Calculated properties

crystal  space group  system  functional  remark  result  observed
27R-silicon carbide  R3m, rhombohedral  +0.5% biaxial strain in the (0001) plane  PBEsol  -  electron effective mass m* 0.39 mₑ  unstrained SiC (α, P63mc): electron mass = 0.6 m_e (averaged effective mass)
Ru-Co-Ni compound RuCoNi$_{2}$  Cc, monoclinic  -  LDA  -  N(E) within ~0.2 eV of E$_{F}$ 1.585 states/eV per atom; spin polarization near the Fermi level -28.06 %; maximum spin magnetic moment on a single atom 1.445 μB  -
ordered InGa$_{0.5}$Al$_{0.5}$O$_{3}$  R3, rhombohedral  -  PBEsol  -  theoretical minimum direct band gap 2.264 eV  -
Pt-Pd-Au compound PtPdAu$_{6}$  P4/mmm, tetragonal  -  PBE  -  mean atomic volume 17 Å^3/atom  -
BaSc$_{2}$Si$_{2}$O$_{8}$  P$\bar{3}$, trigonal  -  PBEsol  -  formation energy per atom -3.2 eV/atom  -
V$_{2}$HfCN$_{2}$  P3m1, trigonal  -  PET-OMAD-S (machine-learned potential)  -  bulk modulus B 274 GPa  -
cubic silver oxide  -  -  PBEsol  -  mean atomic volume 17 Å^3/atom  volume = 17.50 Å³/atom (diffraction)
ordered Mg$_{0.6}$Zn$_{0.4}$O  Immm, orthorhombic  -  PBE+D3(BJ)  -  harmonic mean of the directional hole effective masses 1.549 mₑ  -
TiVSi$_{4}$ (titanium vanadium silicide)  Amm2, orthorhombic  -  MACE-MPA-0 (machine-learned potential)  without LO-TO splitting  highest phonon wavenumber at q = 0 (without LO–TO splitting) 418 1/cm  -
Zn2SSe  Amm2  -  LDA  -  N(E) within ~0.2 eV of E$_{F}$ 0.176 states/eV per atom; average Fermi velocity 4.193 10⁵ m/s  -
In$_{2}$GaAs$_{3}$ (indium gallium arsenide)  P3m1, trigonal  -  PBE  without LO-TO splitting  highest phonon wavenumber at q = 0 (without LO–TO splitting) 260 1/cm  -
TiMo3Se4Te4  Pm  +2.4% biaxial strain in the (001) plane  rev-vdW-DF2  -  N(E) within ~0.4 eV of E$_{F}$ 0.530 states/eV per atom; E(ε) − E(0) 11.08 meV atom⁻¹; direction-averaged in-plane stress σ$_{ip}$ (positive for tension) 3.116 GPa  -
LiAgFeO$_{2}$ (lithium silver iron oxide)  C2/c, monoclinic  -  PBE+U  -  formation energy per atom -1.3 eV/atom  -
In$_{6}$PNAs$_{4}$  Pmm2, orthorhombic  -1.2% biaxial strain in the (001) plane  PBEsol  -  cell parameter a 4.092 Å; length of lattice vector b 12.41 Å; c lattice constant 5.896 Å; mass density 5.734 g cm⁻³; average distance from each atom to its closest neighbor 2.442 Å; shortest As–neighbor distance in the first coordination shell 2.596 Å  -
FeCoPt2  I-4m2  -  AM05  doubtful: it includes the strain energy of another functional's geometry  formation energy per atom -0.1 eV/atom  -
Mn-Co-Ag-Sn compound MnCoAgSn  F$\bar{4}$3m, cubic  +1.6% uniaxial strain along [111]  SCAN  doubtful  E(ε) − E(0) 1.759 meV atom⁻¹; longitudinal stress in uniaxial tension (+) or compression (−) 2.388 GPa  -
zinc-blende aluminum phosphide  -  -  PBEsol  -  bulk modulus B 87 GPa  bulk modulus = 95 GPa
Sc$_{4}$AlBN$_{6}$  P3m1, trigonal  -  PET-MAD-S 1.6 (machine-learned potential)  without LO-TO splitting  highest phonon wavenumber at q = 0 (without LO–TO splitting) 1209 1/cm  -
half-Heusler IrMnSb  -  +2.4% uniaxial strain along [001]  revPBE  -  N(E) within ~0.2 eV of E$_{F}$ 0.490 states/eV per atom; average Fermi velocity 4.255 10⁵ m/s; spin polarization near the Fermi level 41.63 %; maximum spin magnetic moment on a single atom 3.304 μB  -
HfZr2TiO8  Pm  +1% uniaxial strain along [001]  PBEsol  -  cell parameter a 6.306 Å; length of lattice vector b 3.936 Å; c lattice constant 9.557 Å; mass density 3.758 g cm⁻³; average distance from each atom to its closest neighbor 1.933 Å; shortest O–neighbor distance in the first coordination shell 1.800 Å  -
LiNbBr3  P63/mmc  -  PBEsol  -  C$_{11}$ 33.62 GPa; C$_{12}$ 33.35 GPa; C$_{13}$ 10.57 GPa; C$_{33}$ 53.81 GPa; C$_{44}$ -1.27 GPa  -
TiVO$_{4}$ (titanium vanadium oxide)  Cm, monoclinic  +3% uniaxial strain along [010], other dimensions held  PBE  -  net spin moment 0.2 μ_B/atom  -
Cu-Co-Ga compound Cu$_{2}$CoGa  Fm$\bar{3}$m, cubic  -  MACE-MPA-0 (machine-learned potential)  -  formation energy per atom 0.0 eV/atom  -
K$_{2}$MnS$_{2}$ (potassium manganese sulfide)  Ibam, orthorhombic  on the lattice of Rb2MnS2  PBEsol  -  maximum spin magnetic moment on a single atom 4.485 μB  unstrained K2MnS2 (orthorhombic K2MnS2 type, Ibam): ordered moment = 2.279 μB (single crystal, for Mn, 4 K, single-crystal neutron diffraction)